cubic Y₄PtGa₁₂ [Im3̄m]; PBE; volume per atom 19.0 A^3/atom
trigonal LiMgAlAs₂ [P3m1]; PBE; volume per atom 19.7 A^3/atom
cubic TaRu₃C [Pm3̄m]; r2SCAN; calculated density 12.63 g/cc; energy relative to competing phases 205 meV per atom; E_coh 6.97 eV per atom; electronic DOS g(EF) 0.64 per eV per atom
GdPtIn [P-62m]; PBE; total magnetic moment per atom 0.00 Bohr magnetons per atom
rhombohedral LuScO₃ [R3c]; PBE; calculated E_gap 4.48 eV
hexagonal BaP₂N₄ [P6̄2m]; r2SCAN; volume per atom 13.2 A^3/atom
Ca2SiO4 [P-3m1]; r2SCAN; volume per atom 12.9 A^3/atom; vs experiment: Ca2SiO4 (P21/c): volume 12.32 Å³/atom (diffraction)
tetragonal Cs₃NiO₄ [I4̄2m]; r²SCAN+U; volume per atom 24.0 A^3/atom
tetragonal Zr₃P [I4̄]; r2SCAN; heat of formation -0.92 eV per atom
CuCdBS3 [C2221]; HSEsol; total magnetic moment per atom 0.00 Bohr magnetons per atom
Na2CuF4 [P21/c]; r2SCAN; calculated density 3.66 g/cc; energy relative to competing phases -17 meV per atom; E_coh 3.88 eV per atom
monoclinic Zr₂Fe₁₂Si₅ [C2]; r2SCAN; heat of formation -0.27 eV per atom
Rb2LuInBr6 [P21]; r²SCAN+rVV10; heat of formation -1.79 eV per atom
orthorhombic NaCrBr₃ [Pnma]; HSE06+D3; total magnetic moment per atom 0.80 Bohr magnetons per atom
rhombohedral AlVMo₂O₆ [R32]; r2SCAN; volume per atom 10.1 A^3/atom
Pd2Sb [P21/m], no spin; r2SCAN; volume per atom 17.6 A^3/atom
orthorhombic Ni₂TiO₄ [Cmmm]; r²SCAN+U; volume per atom 10.5 A^3/atom
monoclinic Na₅Sc₃Mo₂Te₁₀ [C2/m]; r2SCAN; heat of formation -1.04 eV per atom
triclinic K₂Ba₂W₃O₁₂ [P1]; r2SCAN; total magnetic moment per atom 0.00 Bohr magnetons per atom
monoclinic Cs₂NaLaP₂ [P2₁/m]; HSE06; calculated E_gap 1.90 eV
orthorhombic EuAs₂O₄ [Aea2]; r2SCAN; heat of formation -1.93 eV per atom
NaBaCrH6 [F-43m]; r2SCAN; calculated density 3.05 g/cc; E_coh 2.68 eV per atom
rhombohedral Ta₃Sb₂O₁₀F [R3]; r²SCAN+rVV10; volume per atom 14.9 A^3/atom
orthorhombic CdAl₂Se₄ [Amm2]; HSEsol; calculated E_gap 1.72 eV; vs experiment: CdAl2Se4 (I-4): optical gap 2.95 eV (assuming a direct transition, at room temperature, by optical transmittance and reflectance, on a single crystal)